First-principles data

Formula	Space group	Functional	Result	expt.
ZrTa2Ge2Si4	C2	MACE-MPA-0 (machine-learned potential)	atomic volume 15.5 Å³/atom	-
Ge1 N4 Si2	P2_1/m, #11	GGA-PBEsol	bulk modulus K 223 GPa	-
Se2 Sr1	I4/mcm, #140	WC	bulk modulus K 48 GPa	-
yttrium monoaluminate (YAlO3)	R-3c, #167	GGA-PBEsol	atomic volume 10.0 Å³/atom	YAlO3 (P63/mmc): volume = 12.34 Å³/atom (diffraction)